DFT results

Crystal & Symmetry & Case & Method & Remark & Result & experiment \\
\hline
Mn$_{3}$FeSi$_{4}$ & R3, no. 146 & +1.5% shear strain between [1-100] and [11-20] & PBEsol & - & computed band gap 0.0 eV & - \\
PbSn & R-3m, no. 166 & +3% biaxial strain in the (10-10) plane & PBEsol & - & volume 29 Å³/atom & - \\
briartite (Cu$_{2}$FeGeS$_{4}$) & - & -0.8% uniaxial strain along [001] & PBE & not the ground state & density of states within about 0.2 eV of the Fermi level 0.234 states/eV per atom; spin polarisation near the Fermi level -51.67 %; largest spin moment on one atom 2.993 μB; energy relative to the unstrained cell 0.209 meV/atom; uniaxial stress, positive in tension -0.462 GPa & Cu2FeGeS4 (I-42m): ordered moment = 3.5 μB (for Fe, give or take 0.3, at 4.2 K, by neutron diffraction, on a powder) \\
Ga$_{3}$Al$_{2}$InN$_{3}$P$_{3}$ & P31m, no. 157 & +3% biaxial strain in the (11-20) plane & MS2 & - & volume 17 Å³/atom & - \\
Al$_{2}$SeS & P2$_{1}$/m, no. 11 & - & PBE+D3(BJ) & - & lowest optical phonon at the zone centre (negative if imaginary) 64.44 cm⁻¹ & - \\
Co$_{2}$NiAl & C2/m, no. 12 & - & PBE & - & magnetic moment 0.7 μB/atom & - \\
TaWTe$_{4}$ & P-6m2, no. 187 & - & revPBE & - & density of states within about 0.2 eV of the Fermi level 0.523 states/eV per atom & - \\
ZnGa$_{2}$Se$_{4}$ & Ama2, no. 40 & +0.5% biaxial strain in the (001) plane & PBEsol & - & energy relative to the unstrained cell 0.089 meV/atom; mean in-plane stress, positive in tension 0.316 GPa & - \\
ZnSiO$_{3}$ & Imm2, no. 44 & -3% uniaxial strain along [010] & PET-OMAD-S (machine-learned potential) & - & energy relative to the unstrained cell 7.653 meV/atom; uniaxial stress, positive in tension -9.448 GPa & - \\
PdPt$_{3}$SiGe$_{3}$ & Pm, no. 6 & - & SevenNet-l3i5 (machine-learned potential) & - & volume 16 Å³/atom & - \\
AsI$_{3}$ & R-3, no. 148 & at 4 GPa & LDA & - & lowest optical phonon at the zone centre (negative if imaginary) 53.55 cm⁻¹ & - \\
MgZn$_{2}$O$_{3}$ & P3m1, no. 156 & +2.25% biaxial strain in the (0001) plane & mBJ & - & computed band gap 2.9 eV & MgZn2O3 (alloy, P63mc): band gap = 3.99 eV (film, optical transmission) \\